Q: What does PBEsol give for MoWSi2C4 (No. 156) (remark: without LO-TO splitting)?
A: The maximum zone-center phonon frequency (no LO-TO splitting) is 816 cm⁻¹.

Task: estimate the r2SCAN result for Tl2NbIO6 (R3m).
Answer: average volume per atom 16 A^3/atom

Q: What does PBEsol give for Hf2Pd (I4/mmm) (remark: doubtful)?
A: The D(E) averaged from about 0.2 eV below to about 0.2 eV above E_F is 0.594 states/eV per atom and the average v_F is 4.848 10⁵ m/s.

Q: What does HSE06 give for Cr4Te5Se3 (No. 146)?
A: The calculated E_g is 0.0 eV.

Task: estimate the PBEsol result for Pt2SSe (P-4m2) (-3% uniaxial strain along [110]).
Answer: calculated E_g (direct) 0.225 eV

Task: estimate the PET-OMat-S (machine-learned potential) result for CaMgIn (I4/mmm).
Answer: formation energy -0.3 eV per atom

Q: What does PBEsol give for antiperovskite Li3SH?
A: The lowest optical phonon frequency at Γ (imaginary shown as negative) is 195.3 cm⁻¹, the ⟨ε_∞⟩ is 4.907, the n_avg (long-wavelength limit, mean over directions) is 2.215 and the n_e − n_o is 0.000.

Q: What does PET-MAD-S 1.6 (machine-learned potential) give for NaRhSe2 (R-3m)?
A: The average volume per atom is 20 A^3/atom.

Q: What does PBEsol give for Sr8N4Se (No. 216)?
A: The orientationally averaged effective hole mass (harmonic average) is 0.635 m0, the VRH shear modulus G is 6.94 GPa, the VRH-averaged elastic modulus E is 19.72 GPa, the elastic stiffness constant C11 is 43.10 GPa, the elastic stiffness constant C12 is 39.96 GPa and the elastic stiffness constant C44 is 16.39 GPa.

Task: estimate the r2SCAN result for CaPbTi2O6 (Pmm2).
Answer: formation energy -3.0 eV per atom

Q: What does r2SCAN+D3(BJ) give for PoTeCl2 (No. 12)?
A: The conduction-band effective mass is 0.21 m0.

Task: estimate the sX-LDA result for ZnMg3S3Se (No. 160) (ε_biax = +0.5% in the (11-20) plane).
Answer: calculated E_g (direct) 2.790 eV

Task: estimate the PBEsol result for Ti3Nb2Pd (No. 123).
Answer: in-plane ρλ product 5.790 10⁻¹⁶ Ω m², ρ_0 × λ (∥ c) 21.49 10⁻¹⁶ Ω m², Poisson's ratio ν_H in the Hill approximation 0.376, longitudinal sound velocity v_l (polycrystalline) 5.318 km/s, transverse sound velocity v_t of the polycrystalline aggregate 2.368 km/s and Debye temperature from elastic wave velocities 314.2 K

Q: What does HISS give for NbMo4Pt2Ru (No. 115)?
A: The D(E) averaged from about 0.2 eV below to about 0.2 eV above E_F is 0.280 states/eV per atom.

Task: estimate the PET-OMAD-S (machine-learned potential) result for CSi3 (No. 63).
Answer: average volume per atom 15 A^3/atom

Q: What does r2SCAN give for CaMgRh2N2 (No. 123)?
A: The length of lattice vector a is 3.375 angstrom, the length of lattice vector c is 3.778 angstrom, the volumetric mass density is 5.755 g/cc, the average nearest-neighbor distance ⟨d_NN⟩ is 2.055 angstrom, the mean nearest-neighbour (NN) distance of calcium for a coordination number of 4 is 2.386 angstrom and the mean nearest-neighbour (NN) distance of magnesium for a coordination number of 4 is 2.386 angstrom.

Task: estimate the PBEsol result for Cd3Hg2STe4 (No. 160).
Answer: lowest optical phonon frequency at Γ (imaginary shown as negative) 16.39 cm⁻¹

Q: What does r2SCAN give for Hf3Au2 (No. 139)?
A: The average volume per atom is 20 A^3/atom.

Q: What does PBEsol+SOC give for Mg3Y2Sc (No. 123)?
A: The D(E) averaged from about 0.2 eV below to about 0.2 eV above E_F is 1.289 states/eV per atom.

Task: estimate the SCAN+rVV10 result for Cd2Hg3S3Se2 (No. 44) (remark: doubtful: it includes the strain energy of another functional's geometry).
Answer: formation energy -0.4 eV per atom

Task: estimate the rSCAN result for zinc-blende SiGe (F-43m).
Answer: calculated E_g 0.8 eV
Experiment gives Si0.5Ge0.5 (alloy, amorphous) an optical gap of 1.45 eV (film, hydrogenated a-Si,Ge:H, about 50 at.% Ge, glow discharge, Tauc plot).

Task: estimate the PET-OMat-S (machine-learned potential) result for BaCdSn (No. 44).
Answer: VRH shear modulus G 17.82 GPa, VRH-averaged elastic modulus E 44.33 GPa, Poisson's ratio ν_H in the Hill approximation 0.244, longitudinal sound velocity v_l (polycrystalline) 2.923 km/s, transverse sound velocity v_t of the polycrystalline aggregate 1.702 km/s and Debye temperature from elastic wave velocities 175.0 K

Q: What does r2SCAN+D3(BJ) give for AlSeCl7 (No. 1) (pressure: 6 GPa)?
A: The average volume per atom is 21 A^3/atom.
In the lab, AlSeCl7 (P1) at ambient pressure shows a volume of 28.02 Å³/atom (diffraction).

Task: estimate the DD-r2SCANH result for Fr2Na3Cl5 (No. 12).
Answer: calculated E_g 7.8 eV

Q: What does MACE-MPA-0 (machine-learned potential) give for InAl2As2Sb (No. 8)?
A: The VRH shear modulus G is 24.36 GPa, the VRH-averaged elastic modulus E is 63.82 GPa, the highest Γ-point phonon frequency of the simulation cell is 331.1 cm⁻¹, the Poisson's ratio ν_H in the Hill approximation is 0.310, the Vickers hardness H_V from an empirical formula is 3.679 GPa and the longitudinal sound velocity v_l (polycrystalline) is 4.440 km/s.

Q: What does r2SCAN give for RbCd4P2As (No. 166) (ε_biax = +1% in the (0001) plane)?
A: The strain perpendicular to the (0001) plane is -0.728 %.

Q: What does PBEsol give for CoTiNi2N (P4/mmm) (remark: doubtful)?
A: The formation energy is -0.2 eV per atom.

Q: What does WC give for TaW5 (No. 65)?
A: The calculated E_g is 0.0 eV.

Q: What does PBEsol give for GaGe (No. 8)?
A: The average volume per atom is 21 A^3/atom.

Q: What does SCAN0 give for SiC (Imm2) (+1.5% biaxial strain in the (001) plane)?
A: The calculated E_g is 1.9 eV.
Experiment gives unstrained SiC (6H) a band gap of 3.0 eV (approximate value).

Q: What does PBEsol give for K4BeP2 (R-3m)?
A: The calculated E_g is 1.2 eV.

Task: estimate the PBEsol result for CoB (Pnma) (-1.6% biaxial strain in the (001) plane).
Answer: calculated E_g 0.0 eV
In experiments on unstrained CoB (Pnma), the band gap is 0 eV (a metal, no gap).